Computed values

Within HSE06, triclinic C₁₀H₁₄DyN₃O₁₀ in #2 (remark: 4f levels left out) is found to have a calculated bandgap of 3.50 eV.
hexagonal α-Al₂S₃ was studied in HSE06, where its calculated bandgap equals 4.11 eV. When it is measured, the band gap is 4.1 eV (α, 300 K).
Within HSE06, rhombohedral Br2 Gd2 S1 in #166 is found to have a calculated bandgap of 0.00 eV.
Within r²SCAN, monoclinic F6 K1 Rb2 Tm1 in #12 (remark: 4f levels left out) is found to have a calculated bandgap of 7.24 eV.
Within HSE06, monoclinic B4 H16 Na1 Yb1 in #15 is found to have a calculated bandgap of 4.29 eV.
cubic Be2 Co1 Pt1 in #225 was studied in r²SCAN, where its calculated bandgap equals 0.00 eV.
BaPdAgGe2 in I-4m2 was studied in r²SCAN, where its calculated bandgap equals 0.00 eV.
monoclinic Co1 Ru1 S4 in #14 was studied in HSE06, where its calculated bandgap equals 0.71 eV.
Within HSE06, triclinic Sc1 Se2 in #2 is found to have a calculated bandgap of 1.63 eV.
RbLiPdCl6 in P312 was studied in HSE06, where its calculated bandgap equals 2.82 eV.
triclinic H1 S4 Tl1 in #2 was studied in r2SCAN+rVV10, where its calculated bandgap equals 1.76 eV.
Within HSE06, KS2 in I-42d is found to have a calculated bandgap of 3.12 eV.
rhombohedral Cl3 Hg1 Sc1 in #148 was studied in HSE06, where its calculated bandgap equals 1.47 eV.
monoclinic Cu3 O4 Ti1 in #10 was studied in r2SCAN+U, where its calculated bandgap equals 0.68 eV. When Cu3 O4 Ti1 (phase not stated) is measured, the optical gap is 2.15 eV (powder, Tauc plot with exponent 1/2, UV-Vis DRS Tauc plot).
orthorhombic Cu1 Ir2 La2 Si3 in #38 was studied in r²SCAN, where its calculated bandgap equals 0.00 eV.
Within HSE06, rhombohedral Al1 Cr3 Mn2 Se8 in #166 is found to have a calculated bandgap of 1.14 eV.
triclinic Ag5 Au2 Pd2 in #2 was studied in r²SCAN, where its calculated bandgap equals 0.00 eV.
Within HSE06, monoclinic O12 P4 Rb1 Y1 in #14 is found to have a calculated bandgap of 7.58 eV.
Within HSE06, C31H41ClCuN5O in P1 is found to have a calculated bandgap of 3.07 eV.
Within HSE06, monoclinic Mn1 O6 Pb2 Pu1 in #12 is found to have a calculated bandgap of 2.72 eV.
Y5Fe2Cu in I4/mcm was studied in r²SCAN, where its calculated bandgap equals 0.00 eV.
monoclinic ordered PbSe₀.₂S₀.₈ in #12 was studied in HSE06, where its calculated bandgap equals 0.79 eV.
Within HSE06, tetragonal Ba1 Ga4 O12 Sb2 in #87 is found to have a calculated bandgap of 4.52 eV.
rhombohedral Ac2 K1 Pa1 Se6 in #146 was studied in HSE06, where its calculated bandgap equals 2.90 eV.
DyCoC2 in Amm2 was studied in r²SCAN (remark: 4f levels left out), where its calculated bandgap equals 0.00 eV.
tetragonal Nb1 Sn2 Ti5 in #139 was studied in r²SCAN, where its calculated bandgap equals 0.00 eV.
orthorhombic Cl2 Pu1 Rb1 Te1 in #63 was studied in HSE06, where its calculated bandgap equals 1.18 eV.
Within HSE06, Nb5O9 in P-1 is found to have a calculated bandgap of 0.00 eV.
monoclinic Cu1 Eu1 S3 Sc1 in #11 was studied in r²SCAN, where its calculated bandgap equals 0.00 eV. As measured, Cu1 Eu1 S3 Sc1 (Cmcm) has a band gap of 1.63 eV (powder, diffuse reflectance).
monoclinic O19 Os4 Sr7 in #12 was studied in HSE06, where its calculated bandgap equals 0.42 eV.
cubic Ba6 Np1 O8 in #225 was studied in HSE06, where its calculated bandgap equals 2.54 eV.
Within HSE06, orthorhombic Fe1 Se4 Ta1 in #31 is found to have a calculated bandgap of 0.00 eV.